DFT results

[DSH] ZrIn2I6 [R-3]: computed band gap = 2.2 eV
[DFT-r2SCAN] AlGa2In4P7 [R3m], +1% uniaxial strain along [1-100]: computed band gap = 1.1 eV
[DFT-r2SCAN] NaGaTe2 [P-4m2], on the lattice of AgGaTe2: computed band gap = 0.9 eV
[DFT-r2SCAN] AgCuSbO3 [Pc], at 10 GPa: computed band gap = 1.4 eV
[DFT-PBEsol] Zn3Ni2Ba [Cmcm], +3.38% shear strain between [001] and [010]: computed band gap = 0.0 eV
[optB88-vdW] AuIF6 [Fm-3m]: computed band gap = 0.5 eV
[DFT-HSE06] ZnSn2CdO4 [Imm2]: computed band gap = 1.4 eV
[DFT-PBEsol] Ru2MoNb3 [P4/mmm]: computed band gap = 0.0 eV
[r2SCAN+D3(BJ)] NbW2S3Te2Se [Cm]: computed band gap = 0.0 eV
[DFT-HSE06] Pb5SSe4 [C2/m]: computed band gap = 0.8 eV
[DD-r2SCANH] BiInLi2Cl6 [R-3]: computed band gap = 4.9 eV
[DFT-HSE06] FeCuBr2I2 [P1]: computed band gap = 2.0 eV
[DFT-HSE06] Al5Ni3Pt2 [C2/m], +3% biaxial strain in the (001) plane: computed band gap = 0.0 eV
[DFT-PBEsol] GaRe5 [Cmmm]: computed band gap = 0.0 eV
[DFT-HSE06] Cd2BiPO6 [Cmc21]: computed band gap = 3.9 eV
[rVV10] C6H4Te4 [P2_1/c]: computed band gap = 0.2 eV
[BEEF-vdW] Li4Pd [Immm]: computed band gap = 0.0 eV
[DFT-PBEsol] ZnAu5P [P4/mmm]: computed band gap = 0.0 eV
[r2SCAN+rVV10] Sb4Se4TeS [C2/m] (remark: doubtful: the gap is so narrow that the bands may be crossed or inverted): computed band gap = 0.1 eV
[DFT-HSE06] BaSr3Zr4O12 [P-42m], -0.5% biaxial strain in the (001) plane: computed band gap = 5.1 eV
[HSE06+D3] C10H6I2N2O4 [P-1]: computed band gap = 2.2 eV
[DFT-HSE06] BiLi3Se4 [I-42m]: computed band gap = 1.4 eV
[DFT-r2SCAN] InS [Pnnm], +3% uniaxial strain along [100], other dimensions held: computed band gap = 1.9 eV [observed: unstrained InS (β, orthorhombic, Pnnm): band gap 2.07 eV (indirect)]
[HSE06+D3(BJ)] C8H6N2O2Te4 [P-1], +3% biaxial strain in the (010) plane: computed band gap = 0.3 eV
[DFT-HSE06] UAs2O6 [P-3m1]: computed band gap = 2.7 eV
[HSE06+D3(BJ)] W3NbS4Se4 [P-6m2]: computed band gap = 0.0 eV
[DFT-HSE06] CoMnFe10 [P-1]: computed band gap = 0.0 eV
[DFT-HSE06] LaSc3As4Se4 [Pm], +2.25% biaxial strain in the (010) plane: computed band gap = 0.4 eV
[DFT-r2SCAN] Ruddlesden-Popper Sr2SnO4 [I4/mmm], at 3 GPa: computed band gap = 3.7 eV [observed: Sr2SnO4 (Cmce) at ambient pressure: optical gap 4.6 eV (roughly, at an unstated temperature, by optical absorption)]
[DFT-r2SCAN] Zn4S2SeTe [P3m1], +2% uniaxial strain along [0001]: computed band gap = 0.6 eV
[DFT-HSE06] La4Ge2SSe [Cmmm]: computed band gap = 0.0 eV
[DFT-PBEsol] Sn3ZnPt4Ce2 [P-4m2], -2.25% biaxial strain in the (110) plane, other dimensions held: computed band gap = 0.0 eV